Computed values

According to DFT (PBEsol), Al2B3N5 (Cm) has an atomic volume of 9 Å³ per atom.
According to SevenNet-l3i5 (machine-learned potential), ScCoTe (#216) has an atomic volume of 19 Å³ per atom.
Measurements on unstrained Te (P3121) find a volume of 34.00 Å³/atom (diffraction). According to PET-MAD-S 1.6+D3(BJ) (machine-learned potential), trigonal Te (P3121) (+1.5% biaxial strain in the (11-20) plane) has an atomic volume of 35 Å³ per atom.
According to DFT (LDA), CdZn$_{4}$Te$_{5}$ (#119) (+0.5% uniaxial strain along [001]) has an atomic volume of 28 Å³ per atom.
At the DFT (LDA) level, MgZnO$_{2}$ (#115) (-1% biaxial strain in the (001) plane) shows an atomic volume of 11 Å³ per atom.
According to DFT (PBE), La$_{2}$Co$_{2}$GaB$_{2}$ (#15) has an atomic volume of 16 Å³ per atom.
According to DFT (PBE), In2AlPAs2 (Cm) (at 8 GPa) has an atomic volume of 24 Å³ per atom.
According to CHGNet 0.3.0 (machine-learned potential), ScGaBi2O6 (R3) (+0.8% uniaxial strain along [11-20]) has an atomic volume of 13 Å³ per atom.
According to DFT (PBEsol), PbBeSSe (#25) has an atomic volume of 24 Å³ per atom.
At the DFT (PBEsol) level, In$_{2}$Al$_{2}$PBi$_{3}$ (#25) shows an atomic volume of 31 Å³ per atom.
According to DFT (PBE), CsW$_{2}$N$_{6}$ (#227) has an atomic volume of 17 Å³ per atom.
At the DFT (r2SCAN) level, Al$_{3}$InAs$_{4}$ (#215) (+1% uniaxial strain along [110]) shows an atomic volume of 24 Å³ per atom.
At the optB88-vdW level, PtNiTe$_{2}$ (#160) shows an atomic volume of 22 Å³ per atom.
According to SevenNet-l3i5 (machine-learned potential), Ta3NbO10 (Pm) (+2% biaxial strain in the (001) plane) has an atomic volume of 15 Å³ per atom.
At the MACE-MPA-0 (machine-learned potential) level, BaSrGe$_{2}$S$_{6}$ (#187) shows an atomic volume of 24 Å³ per atom.
Experiment gives CsPbI3 (Pnma) a volume of 44.51 Å³/atom (295 K, diffraction). According to DFT (PBE), cesium lead triiodide (#127) has an atomic volume of 51 Å³ per atom.
In the lab, ZnCl2 (P21/c) shows a volume of 25.10 Å³/atom (diffraction). According to DFT (LDA), zinc dichloride (#166) has an atomic volume of 20 Å³ per atom.
At the r²SCAN+rVV10 level, tetragonal lithium indium oxide (+1.5% biaxial strain in the (001) plane) shows an atomic volume of 11 Å³ per atom.
According to DFT (PBE), Ti$_{5}$C$_{2}$N$_{3}$ (#12) has an atomic volume of 10 Å³ per atom.
When SiC (27-layer polytype, R3m) is measured, the volume is 10.34 Å³/atom (diffraction). At the PET-OMat-S (machine-learned potential) level, silicon carbide (#166) shows an atomic volume of 11 Å³ per atom.
At the DFT (PBE) level, PtAl$_{3}$ (#65) shows an atomic volume of 15 Å³ per atom.
At the optB88-vdW level, FeMn3 (Pm-3m) (remark: doubtful) shows an atomic volume of 11 Å³ per atom.
At the MACE-MPA-0 (machine-learned potential) level, TaNb2CN2 (C2/m) (at 4 GPa) shows an atomic volume of 11 Å³ per atom.
According to SevenNet-l3i5 (machine-learned potential), RuVCN (P63mc) has an atomic volume of 10 Å³ per atom.
At the PET-OMat-S (machine-learned potential) level, CuIn$_{3}$ (#194) shows an atomic volume of 24 Å³ per atom.
Experiment gives Fe (Im-3m) a volume of 11.64 Å³/atom (10 K, diffraction). According to DFT (r2SCAN), Fe (Fm-3m) (remark: doubtful) has an atomic volume of 10 Å³ per atom.
When AuAl2 (Fm-3m) at ambient pressure is measured, the volume is 18.00 Å³/atom (diffraction). According to DFT (PBEsol), purple plague (AuAl$_{2}$) (#225) (at 8 GPa) has an atomic volume of 17 Å³ per atom.
According to SevenNet-l3i5 (machine-learned potential), GaAlP$_{2}$ (#8) has an atomic volume of 21 Å³ per atom.
According to rev-vdW-DF2, ScNbN$_{2}$I$_{2}$ (#187) has an atomic volume of 20 Å³ per atom.
At the SevenNet-0 (machine-learned potential) level, tetragonal Tl2CsScF6 (I4/m) (pressurized to 4 GPa) shows an atomic volume of 19 Å³ per atom.
At the DFT (LDA) level, In2PAs (P-4m2) (+0.75% biaxial strain in the (001) plane) shows an atomic volume of 26 Å³ per atom.
Experiment gives unstrained HfO2 (P21/c) a volume of 11.53 Å³/atom (diffraction). At the PET-MAD-S 1.6 (machine-learned potential) level, HfO2 (P42/nmc) (+1.5% biaxial strain in the (001) plane) shows an atomic volume of 11 Å³ per atom.